Q: What does r²SCAN+rVV10 give for 1T-SiTe2?
A: The average Fermi velocity is 5.226 10⁵ m/s.

Q: What does DFT-HSE06 give for chalcopyrite CuInS2?
A: The theoretical minimum vertical band gap is 1.234 eV.
When it is measured, the band gap is 1.5 eV (optical absorption and thermoreflectance).

Q: What does DFT-HSE06 give for CdNiSnSe4 (I-4) (on the lattice of CdZnSnSe4)?
A: The total magnetic moment per atom is 0.29 μ_B/atom.

Task: estimate the HSE06+BSE result for RbK2H2F (I4/mmm) ((001) biaxial strain, ε = +0.75%).
Answer: binding energy of the first direct exciton 1.261 eV, photon energy of the first optically allowed exciton resonance 3.677 eV and refractive index at 589 nm including excitonic effects 1.819

Q: What does PET-MAD-S 1.6 (machine-learned potential) give for InGe2Te3 (P-3m1)?
A: The formation energy from the elements is -0.14 eV atom⁻¹.

Task: estimate the LDA (VWN) result for BaS2 (I4/mcm).
Answer: theoretical minimum vertical band gap 1.570 eV

Q: What does PET-MAD-S 1.6 (machine-learned potential) give for Ti5MoSi2 (P-4m2)?
A: The cell volume per atom is 15.1 A^3/atom.

Q: What does rSCAN give for SrNbO3 (R-3c) (remark: doubtful: it includes the strain energy of another functional's geometry)?
A: The ΔE (vs. I4/mcm phase) is -0.010 meV atom⁻¹.

Q: What does DFT-r2SCAN give for KLuO2 (P63/mmc) (+6.75% [1-100]/[11-20] shear strain)?
A: The frequency of the lowest Γ-point optical mode (negative values denote imaginary frequencies) is 40.91 cm⁻¹.

Q: What does TASK give for AgBO2 (I-42d)?
A: The conduction-band effective mass is 0.48 mₑ.

Task: estimate the DFT (LDA) result for V2Ag (Fmmm).
Answer: theoretical VBM–CBM gap 0.00 eV

Task: estimate the DFT-HSE06 result for PdNiF6 (R-3) (+2.25% [0001]/[11-20] shear strain).
Answer: mean nearest-neighbour distance 1.915 Å, minimum first-shell distance around Pd 1.903 Å and longest center-to-vertex distance in the Pd coordination polyhedron 1.908 Å